GeSiS4 (I-4) | TASK | theoretical smallest direct gap: 3.491 eV
trigonal LiLuS2 (P-3m1) | SCAN | theoretical smallest direct gap: 3.106 eV
Cs2CaCl4 (I4/mmm) | optB88-vdW | theoretical smallest direct gap: 5.240 eV
tetragonal ScSi2NbO8 (I-4m2) | HSE06 | theoretical smallest direct gap: 4.700 eV
rhombohedral AgAlS2 (R-3m) | DD-RSH-CAM | theoretical smallest direct gap: 3.292 eV; vs experimental value: AgAlS2 (I-42d): band gap = 3.13 eV (single crystal, room-temperature gap)
trigonal Zn4S2SeTe (P3m1) | HSE06 | theoretical smallest direct gap: 1.235 eV | hole mass (harmonic mean over directions): 0.318 m_e
orthorhombic BaIn2S2Se2 (Cccm) | LDA | theoretical smallest direct gap: 1.851 eV
monoclinic BiSbTe2Br2 (Pm) | PBEsol+D3(BJ) | theoretical smallest direct gap: 0.961 eV
cubic Cs2LiInCl6 (Fm-3m), P = 1 GPa | HSE06 | theoretical smallest direct gap: 4.399 eV
tetragonal Au3CuCl4 (I-42m), using the Ag3CuCl4 cell parameters | HSE06 | theoretical smallest direct gap: 0.952 eV
cubic ZrRhBi (F-43m), (001) plane strained biaxially by -2% | RS-DDH | theoretical smallest direct gap: 1.540 eV
Mg3BN3 (P63/mmc), at 12 GPa | HSE06 | theoretical smallest direct gap: 2.728 eV
orthorhombic RbKAlF5 (Pmmm), shear strain of +3% between the [010] and [100] directions | LDA | theoretical smallest direct gap: 6.599 eV
rock salt MgSe, uniaxial [111] strain of -2.25%, laterally clamped | PBE0-1/3 | theoretical smallest direct gap: 4.817 eV; vs experimental value: unstrained MgSe (zincblende, F-43m): band gap = 4.0 eV
Rb2AuCuSe2 (C2/m), -1% uniaxial strain along [001] | PBEsol | theoretical smallest direct gap: 1.330 eV
KBi2NbO6 (C2/m) | PBE0 | theoretical smallest direct gap: 5.194 eV
trigonal MgGeSnS3 (P3m1) | HSEsol | theoretical smallest direct gap: 0.768 eV
Cu2ZnSiS3Se (Cm) | r2SCAN50 | theoretical smallest direct gap: 5.023 eV
RbAgBr2 (R-3m) | TM | theoretical smallest direct gap: 2.409 eV
monoclinic Al2InGa2As5 (Cm), (010) plane strained biaxially by +1.2% | HSE06 | theoretical smallest direct gap: 1.315 eV | energy relative to the unstrained cell: 3.215 meV/atom | mean in-plane stress, positive in tension: 1.767 GPa
cubic SrCaAuSb (F-43m), +1.5% [100] uniaxial strain | HSE06 | theoretical smallest direct gap: 0.654 eV | energy relative to the unstrained cell: 1.041 meV/atom | uniaxial stress, positive in tension: 0.773 GPa
tetragonal SiS2 (I-42d), (001) plane strained biaxially by +1.6% | GW (G0W0 from r2SCAN) | theoretical smallest direct gap: 4.943 eV
monoclinic Sn3Se2I2 (C2/m) | SCAN+rVV10 | theoretical smallest direct gap: 0.685 eV
orthorhombic CaO2 (Cmcm) | HSE06 | theoretical smallest direct gap: 5.051 eV
orthorhombic Hg2Be3S2Te3 (Imm2) | HISS | theoretical smallest direct gap: 1.185 eV
Sc2In2AlN5 (R3m), at 4 GPa | DD-r2SCANH | theoretical smallest direct gap: 3.750 eV
rhombohedral Mg2Hg2ZnS5 (R3m), using the Cd2Hg2ZnS5 cell parameters | HISS+SOC | theoretical smallest direct gap: 1.834 eV
monoclinic CdZn3W4O16 (P2) | HISS | theoretical smallest direct gap: 5.237 eV
GaAl2As3 (I-4m2), +1.2% biaxial strain in the (110) plane | PBEsol | theoretical smallest direct gap: 1.089 eV
AlSeCl7 (P1), at 6 GPa | HSE06+D3(BJ) | theoretical smallest direct gap: 4.152 eV
AlAs, (111) plane strained biaxially by +2% | PBEsol | theoretical smallest direct gap: 1.490 eV; vs experimental value: unstrained AlAs (zincblende, F-43m): smallest direct gap = 3.02 eV (300 K)
In3Ga2P3As2 (Imm2) | HSE06 | theoretical smallest direct gap: 1.172 eV